{"formula": "Si₆C", "sg": "R3m, #160", "case": "-1.5% uniaxial strain along [11-20]", "xc": "PBE", "computed Eg [eV]": 0.00}
{"formula": "tantalum(V) oxide", "sg": "Pmm2, #25", "case": "+1.6% uniaxial strain along [010]", "xc": "PET-OMat-S+D3(BJ) (machine-learned potential)", "strain energy Es [meV atom⁻¹]": 1.972, "uniaxial tensile stress (negative in compression) [GPa]": 3.035}
{"formula": "MnFeCoPt", "sg": "Pmm2, #25", "xc": "SCAN", "density of electronic states g(E) within roughly 0.4 eV on either side of the Fermi level [states/eV per atom]": 0.603, "spin polarisation near the Fermi level [%]": -16.56, "largest on-site spin moment [μ_B]": 3.594}
{"formula": "TaMo3Se8", "sg": "P-6m2", "case": "+1.6% biaxial strain in the (0001) plane", "xc": "LDA", "computed Eg [eV]": 0.00}
{"formula": "Mn₂AuZn", "sg": "P4/mmm, #123", "xc": "SevenNet-l3i5 (machine-learned potential)", "remark": "doubtful: it relaxed to a cell whose proportions differ from the given one's by over 8%", "E_form [eV per atom]": 0.04}
{"formula": "CrRh₂O₄", "sg": "Fd-3m, #227", "xc": "PBE", "remark": "doubtful: it includes the strain energy of another functional's geometry", "E_form [eV per atom]": -0.75}
{"formula": "fluorite-type lead difluoride", "xc": "PBEsol", "cell volume per atom [Å3/atom]": 17.1, "measured": "volume 17.38 Å³/atom (diffraction)"}
{"formula": "Be₄CuZn", "sg": "F-43m, #216", "xc": "PW91", "cell volume per atom [Å3/atom]": 9.5}